PBEsol run on ordered GaTe0.5Se0.25S0.25, two-dimensional crystal (remark: doubtful) finished: ionization energy = 5.55 eV
MACE-MPA-0 (machine-learned potential) run on tetragonal IrCo4 in I4/mmm finished: E_form = 0.06 eV/atom
MACE-MPA-0 (machine-learned potential) run on orthorhombic LiCu2F5 in Cmcm, -1.2% strain applied along the [001] axis finished: strain-induced change in total energy = 0.445 meV atom⁻¹, tension-positive uniaxial stress = -0.940 GPa
PBEsol run on AgBiSeTe in R3m finished: m_e* = 0.35 m₀
AM05 run on bcc Fe in Im-3m finished: elastic stiffness constant C44 = 121.1 GPa, maximum site-projected spin moment = 2.159 μ_B, Poisson's ratio from the Hill-averaged bulk and shear moduli = 0.293, v_L (polycrystal) = 6.270 km s⁻¹, transverse wave speed c_T in a polycrystalline solid = 3.395 km s⁻¹, θ_D from elastic constants = 509.5 K [experimental value: C44 112 GPa (bcc, extrapolated to 0 K), ordered moment 2.18 μB (for Fe, net of 3d and 4s parts, neutron diffraction), Poisson's ratio 0.28 (α, bcc), longitudinal speed of sound 5950 m/s (298 K, electrolytic iron), transverse speed of sound 3.23 km/s (polycrystal, 293 K), Debye temperature 453 K (calorimetric, fit to whole heat capacity curve)]
PBEsol run on orthorhombic HfSnS4 in Cmmm, (001) in-plane biaxial strain of -1.6% finished: volume = 22.1 Å^3/atom
r2SCAN run on tetragonal ordered Sn1.5Ge0.5C in I-4m2 finished: D(E) averaged from about 0.2 eV below to about 0.2 eV above E_F = 0.283 states/eV per atom
CHGNet 0.3.0 (machine-learned potential) run on beta-Si3N4 in P63/m, started as P63/m finished: total energy with respect to the I-43d structure = -79.01 meV atom⁻¹
rVV10 run on tetragonal RbPbI2Br in P4/mmm finished: hole conductivity effective mass (directional harmonic mean) = 0.160 m₀
LDA run on Ag3Cu3Sn2 in Amm2, -1.6% biaxial strain in the (001) plane finished: D(E) averaged from about 0.2 eV below to about 0.2 eV above E_F = 0.257 states/eV per atom
PET-OMat-S (machine-learned potential) run on RuCoNi2Si8 in P2/m finished: Hill shear modulus = 39.62 GPa, Hill Young's modulus E_H = 109.8 GPa, Poisson's ratio from the Hill-averaged bulk and shear moduli = 0.385, v_L (polycrystal) = 6.470 km s⁻¹, transverse wave speed c_T in a polycrystalline solid = 2.794 km s⁻¹, θ_D from elastic constants = 392.9 K
BLYP run on Pb3Ta2O8 in C2 (remark: doubtful: it includes the strain energy of another functional's geometry) finished: E_form = -2.09 eV/atom
PBE run on hexagonal ScFe5 in P6/mmm, under 2 GPa finished: magnetization M = 1.49 μB per atom
HSEsol run on TiSnS4, sheet, +1.2% biaxial strain in its plane finished: calculated lowest direct bandgap = 1.504 eV
PET-OMat-S (machine-learned potential) run on trigonal YAl3Ga2N6 in P3m1, (0001) in-plane biaxial strain of -1.2% finished: volume = 9.7 Å^3/atom
GFN1-xTB (tight binding) run on rhombohedral ordered In0.2Al0.8P in R3m, -3% strain applied along the [0001] axis finished: volume = 22.1 Å^3/atom
PBE run on tetragonal Mn2FeNi in P4/mmm finished: E_form = 0.04 eV/atom
HSE06@PBE run on monoclinic In3Al3PAs5 in Cm, -3% strain applied along the [001] axis finished: calculated lowest direct bandgap = 1.412 eV
GW (G0W0 from LDA) run on orthorhombic ordered Sn0.5Si0.5O2 in Cmmm, lattice fixed to that of TiSiO4 finished: calculated lowest direct bandgap = 5.952 eV
MACE-MPA-0 (machine-learned potential) run on cubic Rb2SbBr6 in Fm-3m finished: volume = 37.7 Å^3/atom [experimental value: Rb2SbBr6 (I41/amd): volume 34.54 Å³/atom (diffraction)]
PBE run on hexagonal Y2BiP3 in P-6m2 (remark: doubtful: it includes the strain energy of another functional's geometry) finished: E_form = -0.84 eV/atom
r2SCAN run on hexagonal MgZn2O3 in P63mc finished: volume = 11.8 Å^3/atom
PBE run on Ni3Cu3Sn2 in Pmm2 finished: D(E) averaged from about 0.2 eV below to about 0.2 eV above E_F = 0.546 states/eV per atom
PBE run on BiSb3Te6, sheet, +2% biaxial strain in its plane finished: calculated energy band gap = 0.54 eV
BLYP run on cubic perovskite PbSnO3 in Pm-3m, under 6 GPa finished: m_e* = 0.23 m₀
HSE06@PBE run on orthorhombic InI in Cmcm, under 3 GPa finished: calculated energy band gap = 1.02 eV
r2SCAN+D3(BJ) run on tsumoite (BiTe), (0001) in-plane biaxial strain of +1.2% finished: calculated energy band gap = 0.00 eV
PBE run on fcc Ni, +2.4% equibiaxial strain in (111), other strain components zero finished: D(E) averaged from about 0.2 eV below to about 0.2 eV above E_F = 1.780 states/eV per atom, mean Fermi speed = 2.646 10⁵ m/s, spin polarisation near the Fermi level = -79.77 %, maximum site-projected spin moment = 0.638 μ_B, strain-induced change in total energy = 17.00 meV atom⁻¹, mean in-plane stress σ_∥ (positive = tensile) = 9.924 GPa [experimental value: unstrained Ni (Fm-3m): ordered moment 0.6 μB (for Ni, reduced to saturation at 0 K)]
WC run on cubic VMn in Pm-3m (remark: doubtful) finished: D(E) averaged from about 0.2 eV below to about 0.2 eV above E_F = 0.360 states/eV per atom
PBE run on α-quartz GeO2 finished: elastic stiffness constant C33 = 100.3 GPa, elastic stiffness constant C44 = 32.19 GPa, Poisson's ratio from the Hill-averaged bulk and shear moduli = 0.243, v_L (polycrystal) = 4.257 km s⁻¹, transverse wave speed c_T in a polycrystalline solid = 2.480 km s⁻¹, θ_D from elastic constants = 338.5 K [experimental value: C33 118.8 GPa (single crystal, Brillouin scattering), C44 37 GPa (single crystal, Brillouin scattering), longitudinal speed of sound 4.1 km/s (α-quartz, polycrystal), transverse speed of sound 2.55 km/s (α-quartz, polycrystal); GeO2 (amorphous): Poisson's ratio 0.21; GeO2 (tetragonal, P42/mnm): Debye temperature 870 K]
PBE run on tetragonal ordered Sr0.5Ca0.5Zr0.5Ti0.5O3 in P4/n finished: unit-cell edge length a = 5.620 angstrom, cell length c = 8.121 angstrom, density = 4.697 g/cm^3, mean NN distance = 2.095 angstrom, minimum distance from Sr to its nearest neighbors = 2.591 angstrom, longest Sr–neighbour distance in the first coordination sphere = 2.811 angstrom
SevenNet-l3i5 (machine-learned potential) run on tetragonal BiInO2Te in I4mm finished: E_form = -0.96 eV/atom